{"compound": "InAl5", "space_group": "C2/m, no. 12", "system": "+3% axial strain in the [001] direction", "method": "PBE", "mean atomic volume [Å³/atom]": 18.3}
{"compound": "TaCrCN", "space_group": "R3m, no. 160", "method": "AM05", "magnetization M [μB/atom]": 0.47}
{"compound": "ordered In0.5Al0.5Sb", "space_group": "P-4m2, no. 115", "method": "LDA", "mean atomic volume [Å³/atom]": 30.9}
{"compound": "MoReS4", "space_group": "Cm", "system": "+1% biaxial strain in the (100) plane, other dimensions held", "method": "PBE+D3(BJ)", "average nearest-neighbour interatomic distance [Å]": 2.389, "minimum first-shell coordination distance d_min of Mo [Å]": 2.401, "longest center-to-vertex distance in the Mo coordination polyhedron [Å]": 2.452}
{"compound": "TiAu2", "space_group": "I4/mmm", "method": "PBE", "lowest q = 0 optical phonon frequency ν_opt (minus sign if imaginary) [cm-1]": 122.7}
{"compound": "Fe8Co7Pt", "space_group": "P4/mmm", "method": "r²SCAN", "magnetization M [μB/atom]": 2.32}
{"compound": "VHfZrNbO8", "space_group": "I-4, no. 82", "system": "at 3 gigapascals", "method": "r2SCAN+D3(BJ)", "largest on-site spin moment [Bohr magnetons]": 1.487}
{"compound": "WMo3", "space_group": "Cmmm", "method": "r²SCAN", "formation energy from the elements [eV/atom]": 0.00}
{"compound": "InSbSTe2", "system": "isolated sheet, at the lattice parameters of BiSbSTe2", "method": "HSE06", "remark": "doubtful", "IP [eV]": 6.00}
{"compound": "Ag2Cu3Al3", "space_group": "C2/m", "method": "PBEsol", "mean atomic volume [Å³/atom]": 14.1}
{"compound": "Rb2FBr", "space_group": "P4/mbm", "system": "+1% uniaxial strain along [100], other dimensions held", "method": "PBE", "conduction-band effective mass [mₑ]": 0.42}
{"compound": "ZrTa5C6", "space_group": "C2/m, no. 12", "method": "r²SCAN", "lattice parameter a [Å]": 10.06, "b-axis lattice constant [Å]": 4.504, "c lattice constant [Å]": 6.368, "theoretical density [g/cm3]": 12.95, "average nearest-neighbour interatomic distance [Å]": 2.232, "angle β between the conventional lattice vectors a and c [deg]": 108.4}
{"compound": "AgCuGa2Se4", "space_group": "I-4", "system": "at 3 GPa", "method": "PBEsol", "lattice parameter a [Å]": 5.664, "c lattice constant [Å]": 11.04, "theoretical density [g/cm3]": 5.876, "average nearest-neighbour interatomic distance [Å]": 2.401, "minimum first-shell coordination distance d_min of Ag [Å]": 2.540, "longest center-to-vertex distance in the Ag coordination polyhedron [Å]": 2.540}
{"compound": "Co2Ag2In3Al3", "space_group": "Pm, no. 6", "method": "PET-OMat-S (machine-learned potential)", "mean atomic volume [Å³/atom]": 18.2}
{"compound": "merenskyite (PdTe2)", "system": "biaxial ε∥ = +3.6%, (0001) plane", "method": "PBE", "remark": "without LO-TO splitting", "highest phonon wavenumber at q = 0 (without LO–TO splitting) [cm-1]": 162}
{"compound": "NbFeSb", "space_group": "F-43m, no. 216", "measured": "Debye temperature 375 K (polycrystal, calorimetric, C/T vs T² fit below 11 K)", "method": "PET-OMat-S (machine-learned potential)", "longitudinal sound speed in the polycrystalline material [km s⁻¹]": 5.563, "shear sound speed (polycrystalline) [km s⁻¹]": 3.227, "Debye temperature derived from elastic moduli [K]": 409.4}
{"compound": "ordered CdS0.5Se0.5", "space_group": "P-4m2, no. 115", "system": "(001) biaxial strain, ε∥ = +3%, ε⊥ = 0", "method": "PET-OMat-S (machine-learned potential)", "remark": "without LO-TO splitting", "highest phonon wavenumber at q = 0 (without LO–TO splitting) [cm-1]": 211}
{"compound": "CSi3O8", "space_group": "P3m1, no. 156", "method": "AM05", "mean atomic volume [Å³/atom]": 15.5}
{"compound": "Pb7Bi4Se13", "space_group": "C2/m", "system": "-0.5% uniaxial strain along [100]", "method": "PBEsol", "conduction-band effective mass [mₑ]": 0.14}
{"compound": "cubic perovskite CsCaBr3", "space_group": "Pm-3m", "method": "PBE", "calculated minimum vertical band gap [eV]": 4.640}
{"compound": "BaZrTe3", "space_group": "P63/mmc", "method": "r2SCAN+SOC", "remark": "doubtful: it includes the strain energy of another functional's geometry", "formation energy from the elements [eV/atom]": -1.40}
{"compound": "ordered W0.5Mo0.5N", "space_group": "Pmm2, no. 25", "system": "-1% axial strain in the [100] direction", "method": "r²SCAN", "average Fermi velocity [10⁵ m/s]": 5.514, "strain energy [meV per atom]": 2.139, "uniaxial stress (tension positive) [GPa]": -6.265}
{"compound": "GeSi3O8", "space_group": "P3", "system": "at 6 GPa", "method": "PBE", "calculated energy gap [eV]": 5.05}
{"compound": "AlInO3", "space_group": "R-3c, no. 167", "system": "biaxial ε∥ = -1%, (0001) plane", "method": "PBE", "strain perpendicular to the (0001) plane [%]": 0.602}
{"compound": "Cd3InAlO6", "space_group": "R3m, no. 160", "method": "PBE+D3(BJ)", "remark": "doubtful: it includes the strain energy of another functional's geometry", "formation energy from the elements [eV/atom]": -1.36}
{"compound": "Li2CO3", "space_group": "C2/m, no. 12", "measured": "Li2CO3 (C2/c): optical gap 7.5 eV (roughly, between 7.1 and 7.6 eV by the onset's assumed shape, at 295 K, by reflection electron energy loss spectroscopy)", "method": "PBE", "calculated energy gap [eV]": 4.48}
{"compound": "CsAu3SbCl", "space_group": "P3m1, no. 156", "method": "HSE06@PBE", "calculated minimum vertical band gap [eV]": 1.300}
{"compound": "BaSr2Ti3O9", "space_group": "P-3m1, no. 164", "method": "mBJ", "conduction-band effective mass [mₑ]": 0.78}
{"compound": "EuPdSn", "space_group": "Pnma", "method": "PBE+U", "mean atomic volume [Å³/atom]": 24.7}
{"compound": "ordered GeS0.5Te0.5", "space_group": "Cm, no. 8", "system": "+2.4% axial strain in the [100] direction", "method": "HSE06", "calculated energy gap [eV]": 0.74}
{"compound": "ordered Si0.5Ge0.375Sn0.125", "space_group": "P3m1, no. 156", "method": "PBEsol", "formation energy from the elements [eV/atom]": 0.07}
{"compound": "AgCu3Co2Bi2", "space_group": "R3m", "method": "PBEsol", "theoretical density [g/cm3]": 10.63, "average nearest-neighbour interatomic distance [Å]": 2.511, "lattice parameter a [Å]": 4.049, "c lattice constant [Å]": 27.55, "avg. 1NN shell distance (Bi site) [Å]": 2.913}